Formula, Space group, System, measured, Theory, Remark, Result
wurtzite MgTe, -, -, "band gap = 3.49 eV (β, wurtzite, direct)", DFT-PBE, -, computed maximum bandgap in the neighbourhood of the Fermi energy 2.365 eV; computed occupied-unoccupied gap 2.365 eV
AlGa2P3, P3m1, "Ga-site Pb (PbGa) (site 3 of 4), substitution level 1/12", -, HSEsol, -, computed maximum bandgap in the neighbourhood of the Fermi energy 1.100 eV; computed occupied-unoccupied gap 0.000 eV; maximum site-projected spin moment 0.103 Bohr magnetons
Ge2SiN4, Pm, -, -, HSE06@PBE, -, computed maximum bandgap in the neighbourhood of the Fermi energy 4.431 eV; computed occupied-unoccupied gap 4.431 eV
ordered Mg0.5Zn0.5SiO3, R3, -, -, mBJ, -, computed maximum bandgap in the neighbourhood of the Fermi energy 6.533 eV; computed occupied-unoccupied gap 6.533 eV
PbCl2-type SnCl2, -, "Sn-site Al (AlSn), dopant: Al, 25%", "undoped SnCl2 (Pnma): band gap = 3.9 eV (300 K, diffuse reflectance)", rev-vdW-DF2, -, computed maximum bandgap in the neighbourhood of the Fermi energy 1.729 eV; computed occupied-unoccupied gap 0.657 eV
Ga3Nb3N8, P-6, "Cd substituting for Ga, 1 in 6", -, DFT-PBE, doubtful, computed maximum bandgap in the neighbourhood of the Fermi energy 1.059 eV; computed occupied-unoccupied gap 0.000 eV
KRbSe3, P1, "Se-site Sb (SbSe) (site 2 of 4), substitution level 1/18", -, PBE+D3, -, computed maximum bandgap in the neighbourhood of the Fermi energy 0.797 eV; computed occupied-unoccupied gap 0.000 eV
sphalerite (ZnS), -, "neutral S vacancy (VS), 32-site supercell", "undoped ZnS (zinc blende, F-43m): band gap = 3.68 eV (direct, bulk)", DFT-PBE, -, computed maximum bandgap in the neighbourhood of the Fermi energy 2.200 eV; computed occupied-unoccupied gap 2.200 eV
ordered Mg0.5Zn0.5O, Pmc21, -, "Mg0.5Zn0.5O (alloy, P63mc): band gap = 4.5 eV (film)", HSEsol, -, computed maximum bandgap in the neighbourhood of the Fermi energy 3.739 eV; computed occupied-unoccupied gap 3.739 eV
Cu2SrS2, I4/mmm, "neutral S on the Cu site (SCu), 45-site supercell", -, DFT-r2SCAN, -, computed maximum bandgap in the neighbourhood of the Fermi energy 1.395 eV; computed occupied-unoccupied gap 0.000 eV
ordered Mg0.5Hg0.5S, P-4m2, -, -, DFT-PBEsol, -, computed maximum bandgap in the neighbourhood of the Fermi energy 0.978 eV; computed occupied-unoccupied gap 0.978 eV
MgSiO3, R32, "neutral Mg vacancy (VMg), 40-site supercell", "undoped MgSiO3 (enstatite, Pbca): band gap = 8.8 eV (300 K, normal-incidence specular reflectance)", HSE06@PBE, -, computed maximum bandgap in the neighbourhood of the Fermi energy 5.190 eV; computed occupied-unoccupied gap 0.233 eV; total spin moment ms of the cell 2 Bohr magnetons; maximum site-projected spin moment 0.221 Bohr magnetons
V2InYO8, I-4, -, -, PBEsol+U, -, computed maximum bandgap in the neighbourhood of the Fermi energy 2.118 eV; computed occupied-unoccupied gap 2.118 eV
ordered Rb1.5K0.5HF, I4/mmm, "neutral F vacancy (VF), 32-site supercell", -, r2SCAN+D3(BJ)-ATM, -, computed maximum bandgap in the neighbourhood of the Fermi energy 2.345 eV; computed occupied-unoccupied gap 0.934 eV
Sb2Se2Te, R3m, -, -, PBE+D3(BJ), -, computed maximum bandgap in the neighbourhood of the Fermi energy 0.290 eV; computed occupied-unoccupied gap 0.290 eV
ordered Mg0.25Cd0.25Zn0.5O, Pm, "O-site N (NO) (next to 1 Cd, 2 Mg and 1 Zn), substitution level 1/16", -, HSE06@PBE, doubtful, computed maximum bandgap in the neighbourhood of the Fermi energy 1.574 eV